First-principles data

Crystal; Space group; Case; Method; Result; observed
Si3N4; -; (0001) film, about 7 Å thick; DFT-PBEsol; "lattice constant a 7.648 Å; mean distance to the nearest neighbour 1.682 Å; height between the outermost atoms 6.375 Å"; -
Ni2Cu; P-3m1; -; DFT-PBE; "lattice constant a 2.503 Å; lattice constant c 6.174 Å"; -
4H-SiC; -; P replacing Si (site 2 of 2), on 1 of 16 sublattice sites; DFT-PBEsol; "lattice constant a 3.078 Å; lattice constant c 10.03 Å; mean distance from the doped site to its 4 nearest neighbours 1.833 Å; change in volume per atom -0.552 %"; -
Sc3InN4; No. 166; -; DFT-PBE; "lattice constant a 3.240 Å; lattice constant c 31.45 Å; density 5.328 g/cm³; mean distance to the nearest neighbour 2.270 Å; shortest distance between two atoms 2.249 Å"; -
HgZn3S2Se2; No. 25; Te replacing S (next to 4 Zn), on 1 of 8 sublattice sites; DFT-r2SCAN; "lattice constant a 4.001 Å; lattice constant b 4.027 Å; lattice constant c 11.51 Å; mean distance from the doped site to its 4 nearest neighbours 2.601 Å; change in volume per atom 2.455 %"; -
Sn3GeSi2N8; No. 6; -; DFT-PBEsol; "lattice constant a 8.232 Å; lattice constant b 3.176 Å; lattice constant c 8.263 Å"; -
SnSi5; Imm2; Al substituting for Si (next to 4 Si), 10% Al; DFT-r2SCAN; "lattice constant a 3.994 Å; lattice constant b 11.97 Å; lattice constant c 5.703 Å; mean distance from the doped site to its 4 nearest neighbours 2.449 Å; change in volume per atom 2.373 %"; -
MgZnSe2; No. 186; Cu replacing Zn, x_Cu = 12.5%; DFT-PBE; "lattice constant a 4.126 Å; lattice constant c 13.63 Å; mean distance from the doped site to its 4 nearest neighbours 2.470 Å; change in volume per atom -0.593 %"; -
CaFeP2O7; No. 2; -; DFT-PBEsol; "lattice constant a 6.434 Å; lattice constant b 6.456 Å; lattice constant c 6.593 Å"; -
ZrSiC2; No. 186; La replacing Zr, on 1 of 8 sublattice sites; DFT-PBEsol; "lattice constant a 3.347 Å; lattice constant c 11.08 Å; mean distance from the doped site to its 4 nearest neighbours 2.339 Å; change in volume per atom 1.971 %"; -
Ga2SeS; R3m; -; PBE+D3(BJ); "lattice constant a 3.682 Å; lattice constant c 23.43 Å"; -
Sn9Si3O16; No. 21; -; DFT-r2SCAN; "lattice constant a 11.73 Å; lattice constant b 11.98 Å; lattice constant c 5.727 Å"; -
CdZn2Se3; No. 156; -; DFT-PBE; "lattice constant a 4.156 Å; lattice constant c 10.26 Å; density 5.193 g/cm³; mean distance to the nearest neighbour 2.512 Å; mean distance from Se to its 4 nearest neighbours 2.555 Å"; -
GaP; No. 166; -; DFT (LDA); "lattice constant a 3.798 Å; lattice constant c 18.91 Å; density 4.247 g/cm³; mean distance to the nearest neighbour 2.273 Å; shortest distance between two atoms 2.197 Å"; GaP (cubic, F-43m): density = 4.1 g/cm³ (293 K)
In4Ga3As7; No. 8; Fe replacing Ga (site 3 of 3), on 1 of 9 sublattice sites; DFT-PBEsol; "lattice constant a 7.237 Å; lattice constant b 4.176 Å; lattice constant c 23.89 Å; mean distance from the doped site to its 4 nearest neighbours 2.394 Å; change in volume per atom -0.685 %"; -
Sn3Ge2SiN8; Pm; S substituting for N (site 1 of 8), 12.5% S; DFT-r2SCAN; "lattice constant a 8.773 Å; lattice constant b 3.210 Å; lattice constant c 8.931 Å; mean distance from the doped site to its 3 nearest neighbours 2.359 Å; change in volume per atom 12.34 %"; -
TiMo2NbS8; No. 156; Fe replacing Mo (site 2 of 2), on 1 of 6 sublattice sites; PBE+D3(BJ); "lattice constant a 3.221 Å; lattice constant c 23.63 Å; mean distance from the doped site to its 6 nearest neighbours 2.317 Å; change in volume per atom -0.720 %"; -
VOCl; No. 59; -; r2SCAN+D3(BJ); "lattice constant a 3.321 Å; lattice constant b 3.750 Å; lattice constant c 7.855 Å; density 3.477 g/cm³; mean distance to the nearest neighbour 2.097 Å; mean spacing of the layers 7.855 Å"; a = 3.78, b = 3.3, c = 7.91 Å (orthorhombic layered oxyhalide (FeOCl type), on the paper's own axes), density = 3.45 g/cm³ (TiOCl type, single crystal, calculated from lattice constants, X-ray)
ZrGa2; No. 65; Zn replacing Ga (site 2 of 3), x_Zn = 12.5%; DFT-PBE; "lattice constant a 3.995 Å; lattice constant b 12.97 Å; lattice constant c 4.153 Å; mean distance from the doped site to its 12 nearest neighbours 2.926 Å; change in volume per atom -0.455 %"; -
KEuAu2Al2; No. 8; -; DFT-PBE; "lattice constant a 10.87 Å; lattice constant b 4.871 Å; lattice constant c 7.621 Å; density 7.275 g/cm³; mean distance to the nearest neighbour 2.808 Å; β of the conventional cell 133.7 °"; -
SnSi5C6; P3m1; P substituting for Si (site 5 of 5), 1 in 15; DFT-PBE; "lattice constant a 3.174 Å; lattice constant c 15.65 Å; mean distance from the doped site to its 4 nearest neighbours 1.852 Å; change in volume per atom -0.345 %"; -
MoCrS4; No. 187; -; rVV10; "lattice constant a 3.154 Å; lattice constant c 12.29 Å"; -
chalcopyrite CuAlS2; -; I replacing S, on 1 of 16 sublattice sites; DFT-PBE; "lattice constant a 5.393 Å; lattice constant c 10.68 Å; mean distance from the doped site to its 4 nearest neighbours 2.996 Å; change in volume per atom 3.385 %"; -
Nb3VC2N2; No. 187; Bi replacing Nb (next to 3 C and 2 N), x_Bi = 8.33%; DFT-PBE; "lattice constant a 3.664 Å; lattice constant c 8.763 Å; mean distance from the doped site to its 5 nearest neighbours 2.277 Å; change in volume per atom 3.232 %"; -
TaNbAsP; Imm2; -; DFT-r2SCAN; "lattice constant a 3.365 Å; lattice constant b 3.413 Å; lattice constant c 11.59 Å"; -
KCu4S3; No. 123; -; DFT-PBEsol; "lattice constant a 3.819 Å; lattice constant c 9.187 Å"; a = 3.899 Å
Ru2RhCo2; No. 160; -; DFT-PBEsol; "lattice constant a 2.607 Å; lattice constant c 31.28 Å; density 11.44 g/cm³; mean distance to the nearest neighbour 2.540 Å; shortest distance between two atoms 2.525 Å"; -
W4Se7Te; Pm; -; PBE+D3(BJ); "lattice constant a 5.723 Å; lattice constant b 3.308 Å; lattice constant c 12.96 Å"; -
Rb2CaHfSe4; C2/m; -; DFT-PBEsol; "lattice constant a 15.78 Å; lattice constant b 4.045 Å; lattice constant c 7.217 Å; density 5.164 g/cm³; mean distance to the nearest neighbour 2.875 Å; β of the conventional cell 99.93 °"; -
fluorite-type PtAl2; -; -; DFT-PBEsol; lattice constant a 5.905 Å; a = 5.92 Å (cF12)
InGa2P3; P3m1; -; DFT-PBEsol; "lattice constant a 3.945 Å; lattice constant c 9.707 Å; density 4.407 g/cm³; mean distance to the nearest neighbour 2.380 Å; shortest distance between two atoms 2.343 Å"; -
ScAl3O6; R3; Ti substituting for Sc, 1 in 4; DFT-PBEsol; "lattice constant a 4.911 Å; lattice constant c 13.22 Å; mean distance from the doped site to its 6 nearest neighbours 2.058 Å; change in volume per atom -0.408 %"; -